First-principles data

We ran DFT (PBEsol) on orthorhombic BaTl₂O₄ [Cmcm, No. 63] (+0.5% strain applied along the [001] axis) and found that its volume is 15.6 Å3/atom.
When cubic Cs₂ThCl₆ [Fm3̄m, No. 225] is calculated with DFT (PBEsol), the volume is 34.0 Å3/atom. Experiment gives Cs2ThCl6 (P-3m1) a volume of 33.68 Å³/atom (diffraction).
We ran MACE-MPA-0 (machine-learned potential) on rhombohedral IrCoGe₂Si₂ [R3̄m, No. 166] and found that its volume is 15.3 Å3/atom.
When monoclinic Nb₁₀PdPt [C2/m, No. 12] is calculated with DFT (PBEsol), the volume is 17.0 Å3/atom.
We ran r²SCAN+rVV10 on triclinic Pd₂CoNiSb₈ [P1̄, No. 2] and found that its volume is 21.4 Å3/atom.
We ran DFT (PBEsol) on Sc2Au [I4/mmm] and found that its volume is 20.8 Å3/atom.
We ran r2SCAN meta-GGA on HfNiAl [P-62m] (-1.2% uniaxial strain along [1-100]) and found that its volume is 15.3 Å3/atom.
When rhombohedral C₅As₄ [R3c, No. 161] (pressurized to 6 GPa) is calculated with rev-vdW-DF2, the volume is 12.5 Å3/atom.
We ran EAM (force field) on rhombohedral CoPtCu₅ [R3m, No. 160] (-2.4% (0001) biaxial strain) and found that its volume is 11.7 Å3/atom.
We ran HSE06 hybrid DFT on tetragonal Cs₂CrF₄ [I4/mmm, No. 139] (remark: not the ground state) and found that its volume is 20.3 Å3/atom.
We ran BEEF-vdW on Zr2MoSi2 [P4/mbm] and found that its volume is 17.2 Å3/atom.
When CsRb2RhO4 [I-4m2] (-2% uniaxial strain along [001]) is calculated with r2SCAN meta-GGA, the volume is 20.4 Å3/atom.
We ran MACE-MPA-0 (machine-learned potential) on hexagonal Y₂CN₂O₂ [P6₃/mmc, No. 194] and found that its volume is 14.3 Å3/atom.
When orthorhombic Ti₂Fe₇ [Fmmm, No. 69] is calculated with MACE-MPA-0 (machine-learned potential), the volume is 12.7 Å3/atom.
We ran optPBE-vdW on monoclinic MgCd₃Se₄ [C2/m, No. 12] and found that its volume is 23.4 Å3/atom.
When TaCrW2C3 [R3m] (at 9 GPa) is calculated with r2SCAN meta-GGA, the volume is 10.7 Å3/atom.
We ran HSE06+D3 on SeO2 [Pmc21] (-2% biaxial strain in the (010) plane) and found that its volume is 14.4 Å3/atom. Experiment gives unstrained SeO2 (P42/mbc) a volume of 14.65 Å³/atom (173 K, diffraction).
When TaNbSi2P2 [Pm] is calculated with HISS (remark: doubtful: the cell's symmetry or starting geometry may have kept it from a lower structure), the volume is 16.2 Å3/atom.
We ran r2SCAN meta-GGA on tetragonal SrCa₄Ag₅ [P4/mmm, No. 123] (-1% (001) biaxial strain) and found that its volume is 25.6 Å3/atom.
When monoclinic Cd₃S₂Te [Cc, No. 9] is calculated with DFT (PBEsol) (remark: doubtful: it relaxed to a cell whose proportions differ from the given one's by over 8%), the volume is 27.7 Å3/atom.
When Zn2MnPN4 [Amm2] is calculated with HSE06 hybrid DFT, the volume is 10.7 Å3/atom.
When In7Te10 [R32] (at 1.5 GPa) is calculated with DFT (PBEsol), the volume is 33.2 Å3/atom. Experimentally, In7Te10 (R32) at ambient pressure has a volume of 35.52 Å³/atom (diffraction).
When MnP-type IrSi (+1.5% strain applied along the [010] axis) is calculated with DFT (PBEsol), the volume is 14.1 Å3/atom. Experiment gives unstrained IrSi (Pnma) a volume of 13.99 Å³/atom (diffraction).
We ran DFT (PBEsol) on monoclinic CoNiCu₅ [Cm, No. 8] and found that its volume is 11.0 Å3/atom.
We ran WC on tetragonal Li₄ZrS₄ [I4̄2m, No. 121] and found that its volume is 21.8 Å3/atom.
When orthorhombic NbNiSi₃ [Cmmm, No. 65] (+0.8% strain applied along the [001] axis) is calculated with SevenNet-l3i5 (machine-learned potential), the volume is 14.3 Å3/atom.
When Ag2CuIn4 [C2/m] (at 1 GPa) is calculated with PET-OMat-S (machine-learned potential), the volume is 21.7 Å3/atom.
We ran SOGGA on MnGa2Al6 [P-6] and found that its volume is 15.5 Å3/atom.
When rhombohedral NaClF₆ [R3̄, No. 148] is calculated with DFT-LDA, the volume is 11.3 Å3/atom.
When orthorhombic Ca₃Zn₃Cd [Imm2, No. 44] is calculated with WC, the volume is 23.9 Å3/atom.
We ran rigid-ion Morse (force field) on rhombohedral BaSiO₃ [R3̄m, No. 166] (+0.75% (0001) biaxial strain) and found that its volume is 12.5 Å3/atom.
When monoclinic La₆SbBi₅ [C2/m, No. 12] is calculated with MACE-MPA-0 (machine-learned potential), the volume is 36.9 Å3/atom.